{"formula": "HgZnTe2", "sg": "P3m1", "case": "+1.5% uniaxial strain along [0001], other dimensions held", "xc": "PBEsol", "calculated band gap [eV]": 0.00}
{"formula": "SnWO5", "sg": "Cm", "case": "at 10 GPa", "xc": "r2SCAN", "remark": "doubtful", "electron effective mass [electron masses]": 1.47}
{"formula": "Hg6SSe5", "sg": "R3", "xc": "SevenNet-l3i5 (machine-learned potential)", "elastic constant C44 [GPa]": 10.56, "Poisson's ratio (Hill average)": 0.375, "longitudinal speed of sound in a polycrystal [km/s]": 2.804, "transverse speed of sound in a polycrystal [km/s]": 1.256, "elastic Debye temperature [K]": 135.4}
{"formula": "HfNbZr2S8", "sg": "C222, No. 21", "xc": "PBEsol", "remark": "doubtful: it includes the strain energy of another functional's geometry", "formation energy [eV per atom]": -1.32}
{"formula": "LaTaO4", "sg": "P2/c", "case": "+0.5% uniaxial strain along [001]", "xc": "WC", "hole mass (harmonic mean over directions) [m_e]": 1.855, "energy relative to the unstrained cell [meV/atom]": 0.190, "uniaxial stress, positive in tension [GPa]": 0.905}
{"formula": "Cr2S3", "sg": "R-3, No. 148", "case": "+1.6% uniaxial strain along [0001]", "xc": "LDA", "mean transverse strain [%]": -0.455}
{"formula": "Cd4Te3S", "sg": "Cm, No. 8", "xc": "PBEsol", "electron effective mass [electron masses]": 0.05}
{"formula": "HfZrN2", "sg": "P4/mmm, No. 123", "xc": "LAK", "calculated band gap [eV]": 0.00}
{"formula": "diopside (CaMgSi2O6)", "sg": "C2/c, No. 15", "case": "-1% biaxial strain in the (001) plane", "xc": "PET-OMat-S (machine-learned potential)", "volume [Å³ per atom]": 11.2, "measured": "unstrained CaMgSi2O6 (C2/c): volume 10.98 Å³/atom (diffraction)"}
{"formula": "Sn2CS2", "sg": "I4/mmm", "xc": "r2SCAN+D3(BJ)", "volume [Å³ per atom]": 18.0}
{"formula": "Mg2GeZn2O5", "sg": "R3m", "xc": "PBE", "formation energy [eV per atom]": -1.74}
{"formula": "HfNb2O6", "sg": "P-3m1", "xc": "rSCAN", "calculated band gap [eV]": 0.00}
{"formula": "In2Mn2N3Cl3", "sg": "P-6m2, No. 187", "xc": "PBE", "volume [Å³ per atom]": 17.1}
{"formula": "CuSn2ZnO4", "sg": "P4mm, No. 99", "case": "at 4 GPa", "xc": "r2SCAN+rVV10", "change in volume [%]": -6.846}
{"formula": "Ba2Au3Sb3O8", "sg": "R32, No. 155", "case": "at 2.5 GPa", "xc": "PBE+rVV10L", "density of states within about 0.4 eV of the Fermi level [states/eV per atom]": 0.371}
{"formula": "CsAu3Se2", "sg": "P-3m1, No. 164", "case": "-2.25% biaxial strain in the (10-10) plane", "xc": "PBE", "energy relative to the unstrained cell [meV/atom]": 0.988, "mean in-plane stress, positive in tension [GPa]": -0.182}
{"formula": "Ga2AlN3", "sg": "Cm, No. 8", "xc": "MACE-MPA-0 (machine-learned potential)", "volume [Å³ per atom]": 11.4}
{"formula": "Li2MgPb", "sg": "P63/mmc, No. 194", "xc": "MACE-MPA-0 (machine-learned potential)", "volume [Å³ per atom]": 22.7, "measured": "Li2MgPb (Fm-3m): volume 19.49 Å³/atom (diffraction)"}
{"formula": "InGa2AlO6", "sg": "R3, No. 146", "case": "-1% biaxial strain in the (0001) plane", "xc": "HSE06@PBE", "calculated band gap [eV]": 4.15}
{"formula": "WTe2", "case": "sheet, +1.5% uniaxial strain along a shortest lattice vector", "xc": "PBE", "electron affinity [eV]": 3.71}
{"formula": "Sn2ZrTiO6", "sg": "Pmm2, No. 25", "xc": "MACE-MPA-0 (machine-learned potential)", "remark": "doubtful: it relaxed to a cell whose proportions differ from the given one's by over 8%; without LO-TO splitting", "highest zone-center phonon [cm⁻¹]": 792}
{"formula": "CsPbBr2Cl", "sg": "P4/mmm, No. 123", "case": "+1% biaxial strain in the (110) plane", "xc": "PBE", "calculated smallest direct gap [eV]": 1.857, "measured": "unstrained CsPbBr2Cl (alloy, Pnma): band gap 2.59 eV"}
{"formula": "CsYMoWO8", "sg": "P3m1, No. 156", "xc": "PBE", "volume [Å³ per atom]": 22.6}
{"formula": "CoZnO2", "sg": "P-6m2", "xc": "MACE-MPA-0 (machine-learned potential)", "volume [Å³ per atom]": 11.8}